First-principles data

Formula, Space group, Case, Functional, Remark, Result, observed
NiAs-type MnSe, -, under biaxial strain of -2% in the (0001) plane, DFT (LDA), -, volume 17 Å³/atom, unstrained MnSe (P63mc): volume = 24.70 Å³/atom (diffraction)
BiSb3Se3Te3, -, "sheet, uniaxially strained in-plane by +3%, normal to a shortest lattice vector, remaining dimensions unchanged", DFT (LDA), doubtful, electron affinity 5.2 eV, -
ScCu2InO4, "P-3m1, trigonal", "-3% biaxial strain in (0001), no Poisson relaxation", DFT (PBE), -, "mean in-plane stress, positive in tension -8.513 GPa", -
Pd2TeSe, "P-6m2, hexagonal", -, DFT (PBEsol), -, volume 23 Å³/atom, -
anatase TiO2, I41/amd, at 9 GPa, DFT (r2SCAN), -, hole mass (harmonic mean over directions) 1.412 m_e, "TiO2 (anatase, I41/amd) at ambient pressure: hole mass = 0.8 m_e"
CaCu5-type YCu5, P6/mmm, -, DFT (PBEsol), -, volume 14 Å³/atom, volume = 14.76 Å³/atom (diffraction)
Pb2CGe, "P-4m2, tetragonal", -, rev-vdW-DF2, -, bulk modulus 47 GPa, -
SnSSe, Cc, -, DFT (PBE), -, hole mass (harmonic mean over directions) 0.943 m_e, -
ZrTiO4, "Pc, monoclinic", -, DFT (PBE), -, mean distance from the Ti site to its 7 nearest neighbours 2.151 Å, -
ReFeB8, "C2/m, monoclinic", -, DFT (PBE), -, volume 8 Å³/atom, -
zinc-blende CuCl, F-43m, -, PBE+D4, without LO-TO splitting, top optical phonon 142 cm-1, "highest zone-centre phonon = 166 cm⁻¹ (4.2 K, inelastic neutron scattering)"
ZrWTi2O8, "Pmmm, orthorhombic", -, SevenNet-l3i5 (machine-learned potential), -, bulk modulus 201 GPa, -